Simulation summary

r²SCAN predicts that TlF (Pm-3m) has an atomic volume of 18.9 Å3/atom. As measured, TlF (Pma2) has a volume of 20.52 Å³/atom (diffraction).
r²SCAN+rVV10 gives K2SnCl4 (Cc) an atomic volume of 28.1 Å3/atom.